DFT results

[DFT-PBEsol] niobium diphosphide (NbP2) [C2/m], cell parameters taken from NbAs2: mean distance to the nearest neighbour = 2.549 Å, mean distance from the P site to its first shell of neighbours = 2.754 Å
[DFT-r2SCAN] Cl3FNa4 [Pm-3m] (remark: doubtful: it includes the strain energy of another functional's geometry): energy of mixing from NaCl and NaF in the Fm-3m structure = 91.98 meV/atom
[DFT-PBEsol] BeSeTeZn [P3m1], -1.5% biaxial strain parallel to (0001) (remark: without LO-TO splitting): highest zone-center phonon = 519 cm-1
[SCC-DFTB (tight binding)] hcp Ag [P63/mmc], at 1.5 GPa (remark: without LO-TO splitting): highest zone-center phonon = 108 cm-1
[DFT-r2SCAN] B4 zinc oxide: hole mass (harmonic mean over directions) = 0.562 m_e [experimental value: hole mass = 0.59 m_e (wurtzite)]
[DFT-PBEsol] AlCo2Nb [P4/mmm]: lowest optical phonon at the zone centre (negative if imaginary) = 168.0 cm⁻¹, resistivity from phonons at 300 K (in the basal plane) = 20.02 μΩ cm, resistivity from phonons at 300 K (along c) = 14.49 μΩ cm, electron-phonon coupling constant λ = 0.636, electrons' mean free path at 300 K = 7.092 nm
[B3PW91] rock-salt CaSe [Fm-3m]: theoretical band gap = 3.65 eV [experimental value: band gap = 3.85 eV (NaCl type, single crystal, 2 K, indirect, X conduction band to Gamma valence band)]
[DFT-PBEsol] Zn2SeTe [P-4m2] (remark: doubtful): lattice thermal conductivity along the c axis at 300 K = 11.85 W/(m K)
[WC] GaN4ScY2 [R-3m], cell parameters taken from Y2ScInN4: theoretical band gap = 0.62 eV
[DFT-PBE] theta-tantalum nitride: volume = 10.9 Å³/atom [experimental value: volume = 10.78 Å³/atom (diffraction)]
[DFT-PBE] IrLaSi3 [I4mm], -1% biaxial strain parallel to (001): density of states within about 0.2 eV of the Fermi level = 0.322 states/eV per atom, energy relative to the unstrained cell = 2.570 meV/atom, mean in-plane stress, positive in tension = -2.257 GPa
[DFT-PBEsol] SrAg2Ge2 [I4/mmm]: theoretical band gap = 0.00 eV